Simulation summary

Task: estimate the PBE result for IrPt [P4/mmm, No. 123].
Answer: electronic DOS in a window of about ±0.2 eV centered on the Fermi energy 1.425 states/eV per atom and Fermi-surface average of v_F 4.377 10⁵ m/s

Q: What does LDA (VWN) give for B2 TiCo [Pm-3m] (-1.5% uniaxial strain along [111]) (remark: doubtful)?
A: The electronic DOS in a window of about ±0.2 eV centered on the Fermi energy is 1.384 states/eV per atom and the Fermi-surface average of v_F is 3.192 10⁵ m/s.

Q: What does PBEsol give for a 2D form of MoSnSe₄?
A: The electronic DOS in a window of about ±0.2 eV centered on the Fermi energy is 0.586 states/eV per atom.

Q: What does PBEsol give for ordered Ta₀.₅Nb₀.₅P [P4/mmm, No. 123] (remark: doubtful)?
A: The electronic DOS in a window of about ±0.2 eV centered on the Fermi energy is 0.683 states/eV per atom and the Fermi-surface average of v_F is 6.250 10⁵ m/s.

Task: estimate the PBEsol result for ErNi₂Si₂ [I4/mmm, No. 139] (+1.5% (100) biaxial strain).
Answer: electronic DOS in a window of about ±0.2 eV centered on the Fermi energy 1.499 states/eV per atom, spin polarization near E_F -54.01 %, highest spin moment of any atom 2.576 Bohr magnetons and average in-plane stress (tensile positive) 3.346 GPa

Task: estimate the PBEsol result for VW [Cmmm, No. 65] (-1.5% (001) biaxial strain).
Answer: electronic DOS in a window of about ±0.2 eV centered on the Fermi energy 0.905 states/eV per atom and Fermi-surface average of v_F 4.899 10⁵ m/s

Q: What does PBEsol give for CaCd₂AsBi [P3m1, No. 156] (at the lattice parameters of CaMg₂AsBi)?
A: The electronic DOS in a window of about ±0.2 eV centered on the Fermi energy is 0.048 states/eV per atom.

Q: What does PBEsol give for NiMn [P4/mmm, No. 123] (at the lattice parameters of NiPt)?
A: The electronic DOS in a window of about ±0.2 eV centered on the Fermi energy is 0.722 states/eV per atom, the Fermi-surface average of v_F is 3.974 10⁵ m/s, the spin polarization near E_F is -21.08 %, the highest spin moment of any atom is 3.500 Bohr magnetons, the direction-averaged Drude plasma frequency is 5.637 eV and the ω_p (basal plane) is 5.234 eV.

Q: What does PBEsol give for TaInS₂ [P-6m2, No. 187] (+1.5% [1-100] uniaxial strain, lateral dimensions fixed)?
A: The electronic DOS in a window of about ±0.2 eV centered on the Fermi energy is 0.318 states/eV per atom, the Fermi-surface average of v_F is 5.053 10⁵ m/s, the strain energy is 1.911 meV atom⁻¹ and the uniaxial stress (tension positive) is 2.288 GPa.

Measurements on WN (phase not stated) find a Young's modulus of 390 GPa (single crystal).
Q: What does PBE give for δ-WN [P-6m2, No. 187]?
A: The electronic DOS in a window of about ±0.2 eV centered on the Fermi energy is 0.520 states/eV per atom, the Fermi-surface average of v_F is 6.981 10⁵ m/s, the arithmetic mean of the Voigt and Reuss shear moduli is 165.2 GPa, the Young's modulus E in the Hill approximation is 432.3 GPa, the elastic tensor component C11 is 646.1 GPa and the elastic tensor component C12 is 187.5 GPa.

Task: estimate the PBE result for ordered InP₀.₅Sb₀.₅ [R3m, No. 160] (pressurized to 2 GPa) (remark: doubtful).
Answer: electronic DOS in a window of about ±0.2 eV centered on the Fermi energy 0.051 states/eV per atom

Q: What does vdW-DF-cx give for MgIr₂Ge [Fm-3m, No. 225]?
A: The electronic DOS in a window of about ±0.2 eV centered on the Fermi energy is 0.317 states/eV per atom and the Fermi-surface average of v_F is 3.078 10⁵ m/s.

Q: What does LAK give for In [Pm-3m]?
A: The electronic DOS in a window of about ±0.2 eV centered on the Fermi energy is 0.587 states/eV per atom and the Fermi-surface average of v_F is 12.78 10⁵ m/s.

Task: estimate the r2SCAN result for TiMo₂CrB₄ [Amm2, No. 38] (+2% (100) biaxial strain).
Answer: electronic DOS in a window of about ±0.2 eV centered on the Fermi energy 0.373 states/eV per atom, spin polarization near E_F 45.24 % and highest spin moment of any atom 2.155 Bohr magnetons

Task: estimate the PBE result for Ta₂NbMoC₄ [Cm, No. 8] (+2.4% (001) biaxial strain).
Answer: electronic DOS in a window of about ±0.2 eV centered on the Fermi energy 0.344 states/eV per atom, strain energy 24.39 meV atom⁻¹ and average in-plane stress (tensile positive) 14.56 GPa

Q: What does LAK give for PdPtSn8 [C222] (+1.5% uniaxial strain along [100])?
A: The electronic DOS in a window of about ±0.2 eV centered on the Fermi energy is 0.316 states/eV per atom, the strain energy is 1.734 meV atom⁻¹ and the uniaxial stress (tension positive) is 1.398 GPa.

Q: What does r2SCAN give for ScTaV2Re2 [Imm2] (+1.12% shear strain between [001] and [010])?
A: The electronic DOS in a window of about ±0.2 eV centered on the Fermi energy is 0.405 states/eV per atom.

Q: What does r2SCAN give for CuSn₄ [Ccce, No. 68] (remark: doubtful)?
A: The electronic DOS in a window of about ±0.2 eV centered on the Fermi energy is 0.402 states/eV per atom.

Task: estimate the LDA result for Hf₂NTe [Pmm2, No. 25].
Answer: electronic DOS in a window of about ±0.2 eV centered on the Fermi energy 0.497 states/eV per atom and Fermi-surface average of v_F 3.629 10⁵ m/s

In experiments on NiFe (alloy, Fm-3m), the ordered moment is 2.6 μB (for Fe, neutron diffuse scattering).
Q: What does PBE give for tetrataenite (NiFe)?
A: The electronic DOS in a window of about ±0.2 eV centered on the Fermi energy is 0.638 states/eV per atom, the Fermi-surface average of v_F is 4.691 10⁵ m/s, the spin polarization near E_F is -45.08 % and the highest spin moment of any atom is 2.639 Bohr magnetons.

Q: What does MS2 give for rock-salt NbC?
A: The electronic DOS in a window of about ±0.2 eV centered on the Fermi energy is 0.356 states/eV per atom and the Fermi-surface average of v_F is 8.312 10⁵ m/s.

Task: estimate the rSCAN result for WHfO₄ [I-4m2, No. 119] (pressurized to 5 GPa).
Answer: electronic DOS in a window of about ±0.2 eV centered on the Fermi energy 0.345 states/eV per atom

Q: What does LDA give for NiAs-type NiBi (under uniaxial strain of +2% in the [0001] direction)?
A: The electronic DOS in a window of about ±0.2 eV centered on the Fermi energy is 0.640 states/eV per atom, the Fermi-surface average of v_F is 6.145 10⁵ m/s, the strain energy is 2.434 meV atom⁻¹ and the uniaxial stress (tension positive) is 1.893 GPa.

Q: What does RPBE give for Ti₃V₂CN₄ [R3m, No. 160] (pressurized to 9 GPa)?
A: The electronic DOS in a window of about ±0.2 eV centered on the Fermi energy is 0.474 states/eV per atom.

Q: What does WC give for ordered Ta₀.₅Nb₀.₅Ru₃ [P4/mmm, No. 123]?
A: The electronic DOS in a window of about ±0.2 eV centered on the Fermi energy is 1.165 states/eV per atom.

Q: What does PBEsol give for HgNb₂ [P6₃/mmc, No. 194] (at the lattice parameters of MgNb₂)?
A: The electronic DOS in a window of about ±0.2 eV centered on the Fermi energy is 0.566 states/eV per atom.

Task: estimate the LDA result for CoPd₂NiGe₄ [Pm, No. 6] (under uniaxial strain of -0.75% in the [001] direction).
Answer: electronic DOS in a window of about ±0.2 eV centered on the Fermi energy 0.315 states/eV per atom, strain energy 0.317 meV atom⁻¹ and uniaxial stress (tension positive) -0.976 GPa

Q: What does LDA give for LaSc [P4/mmm, No. 123] (+1% (001) biaxial strain)?
A: The electronic DOS in a window of about ±0.2 eV centered on the Fermi energy is 1.045 states/eV per atom and the Fermi-surface average of v_F is 4.136 10⁵ m/s.

In the lab, unstrained Fe2AlB2 (Cmmm) shows an ordered moment of 1.19 μB (powder, for Fe, 2 K, saturation magnetization per Fe atom).
Task: estimate the PBE result for Fe2AlB2 [Cmmm] (-1.6% biaxial strain in the (001) plane).
Answer: electronic DOS in a window of about ±0.2 eV centered on the Fermi energy 0.353 states/eV per atom, spin polarization near E_F 1.76 %, highest spin moment of any atom 1.386 Bohr magnetons, strain energy 6.627 meV atom⁻¹ and average in-plane stress (tensile positive) -7.543 GPa

Q: What does PBE give for Ge₂SiC [Cm, No. 8]?
A: The electronic DOS in a window of about ±0.2 eV centered on the Fermi energy is 0.190 states/eV per atom.

Q: What does PBE+SOC give for a 2D form of TiTe₂?
A: The electronic DOS in a window of about ±0.2 eV centered on the Fermi energy is 0.481 states/eV per atom and the mean in-plane stiffness (2D Young's modulus) is 43.07 N/m.

Q: What does BLYP give for TaW₃N₄ [Amm2, No. 38]?
A: The electronic DOS in a window of about ±0.2 eV centered on the Fermi energy is 0.501 states/eV per atom.